v2-sregTM gives BaLaTi2O6 (P4/mmm) a computed bandgap energy of 0.0 eV. DFT (r2SCAN) predicts that V₂CrCN₂ (Fmmm, orthorhombic) (+1% biaxial strain in the (001) plane) (remark: doubtful) has a DOS near EF (about ±0.4 eV) of 0.512 states/eV per atom, a maximum site-projected spin moment of 1.998 μB, a strain energy of 2.947 meV atom⁻¹ and a mean in-plane stress σ∥ (positive = tensile) of 4.917 GPa. rev-vdW-DF2 predicts that PAt₃ (R-3, rhombohedral) (+1.5% biaxial strain in the (0001) plane, other dimensions held) has a hole effective mass (harmonic mean over directions) of 0.756 m_0. optB88-vdW predicts that LaAl2Si2 (P-3m1) has a formation energy of -0.5 eV per atom. BLYP gives hexagonal La2O3 (P-3m1) a computed bandgap energy of 4.0 eV. When it is measured, the band gap is 6.0 eV. rev-vdW-DF2 predicts that ordered Ga₀.₅Al₀.₅Se (P-6m2, hexagonal) has a computed smallest valence-to-conduction band gap at the same k-point of 1.159 eV. PET-OMAD-S (machine-learned potential) gives Sc2Pd2Pb (P4/mbm) (+1.5% biaxial strain in the (110) plane) a strain energy of 3.467 meV atom⁻¹ and a mean in-plane stress σ∥ (positive = tensile) of 1.915 GPa. WC gives Ti6C3N2 (C2/m) (-3% biaxial strain in the (010) plane) a DOS near EF (about ±0.4 eV) of 0.342 states/eV per atom. DFT (r2SCAN) predicts that Sn₃In₃Au₄Sb₂ (R3m, rhombohedral) has a mean atomic volume of 25 Å³ per atom. DFT (PBEsol) predicts that Ga₅IrU (P4/mmm, tetragonal) has a formation energy of -0.4 eV per atom. DFT (r2SCAN) gives RuPt (Pmma) (on the lattice of FePt) a DOS near EF (about ±0.4 eV) of 1.367 states/eV per atom. hybrid DFT (HSE06) predicts that fcc Ir (-1.5% biaxial strain in the (110) plane) has a computed bandgap energy of 0.0 eV. In experiments on unstrained Ir (Fm-3m), the band gap is 0 eV (a metal, no gap). vdW-DF2 predicts that LaCoPtSi2 (P4/nmm) has a DOS near EF (about ±0.2 eV) of 0.560 states/eV per atom, a spin polarization near the Fermi level of 10.88 % and a maximum site-projected spin moment of 0.575 μB. DFT (r2SCAN) predicts that Heusler SnPd₂Mn has a total magnetic moment per atom of 1.1 μB per atom. When it is measured, the saturation moment per atom is 1.05 μB. HSE12 gives HfSn₂GeO₆ (R3, rhombohedral) (on the lattice of Sn2HfSiO6) a computed smallest valence-to-conduction band gap at the same k-point of 4.005 eV. PET-OMat-S (machine-learned potential) gives MnNiGa4 (P4/mmm) a second-order elastic constant C44 of 27.58 GPa, a Poisson's ratio from the Hill-averaged bulk and shear moduli of 0.324, a speed of sound (longitudinal, polycrystalline) of 4.561 km s⁻¹, a vt (polycrystal) of 2.328 km s⁻¹ and a θD^el of 315.7 K. rVV10 gives C₁₂H₁₆Cl₂CuN₄O₂ (P-1, triclinic) a total magnetic moment per atom of 0.0 μB per atom. hybrid DFT (HSE06) gives ZnCu₂GeS₃Te (Aem2, orthorhombic) a computed bandgap energy of 0.7 eV. r2SCAN+rVV10 gives FeV2Si2 (P4/mbm) a formation energy of -0.4 eV per atom. GFN1-xTB (tight binding) gives Cu7Ag (P-6m2) (-0.75% biaxial strain in the (10-10) plane) a strain energy of 0.453 meV atom⁻¹ and a mean in-plane stress σ∥ (positive = tensile) of -0.692 GPa. DFT (PBEsol) gives Al₂Rh₄MnCr (P4/mmm, tetragonal) a wavenumber of the lowest-lying optical phonon at the Brillouin zone centre (negative if imaginary) of 125.6 cm-1. mBEEF gives Ge₃SSe₃Te₂ (P3m1, trigonal) (-1.2% biaxial strain in the (0001) plane) a DOS near EF (about ±0.2 eV) of 0.508 states/eV per atom. DFT (PBEsol) gives PbCuAu₂S₄ (I-42m, tetragonal) a mean atomic volume of 22 Å³ per atom. HSEsol gives VGdO₄ (I4₁/amd, tetragonal) a total magnetic moment per atom of 1.2 μB per atom. DFT (r2SCAN) predicts that GaIn₂Mg₃Sr₃ (P-62m, hexagonal) has a density ρ of 3.949 g/cc, an average distance from each atom to its closest neighbor of 3.162 Å, a cell parameter a of 8.292 Å, a c-axis length of 4.485 Å and an avg. NN distance at the Sr site (11 neighbors) of 3.555 Å. r2SCAN+rVV10 predicts that MoV₂S₆ (P-1, triclinic) has a DOS near EF (about ±0.4 eV) of 0.384 states/eV per atom, a spin polarization near the Fermi level of 43.97 % and a maximum site-projected spin moment of 1.111 μB. HSEsol+SOC predicts that Bi-IV (Cmce, orthorhombic) (-2.25% biaxial strain in the (010) plane, other dimensions held) has a DOS near EF (about ±0.2 eV) of 0.451 states/eV per atom. DFT (PBEsol) predicts that Zn₂CaO₃ (P3m1, trigonal) (at 6 GPa) has a wavenumber of the lowest-lying optical phonon at the Brillouin zone centre (negative if imaginary) of 35.92 cm-1. DD-r2SCANH gives BaKP (F-43m, cubic) (+2.4% biaxial strain in the (110) plane) a computed smallest valence-to-conduction band gap at the same k-point of 2.260 eV. revPBE0 predicts that InB₃N₄ (Cm, monoclinic) has a computed bandgap energy of 2.6 eV. MACE-MPA-0 (machine-learned potential) predicts that PdCuPTe2 (Cmc21) has a mean atomic volume of 23 Å³ per atom. DFT (PBEsol) gives kotulskite (PdTe) (+0.75% shear strain between [1-100] and [0001]) (remark: without LO-TO splitting) a maximum zone-center phonon frequency (no LO-TO splitting) of 185 cm-1.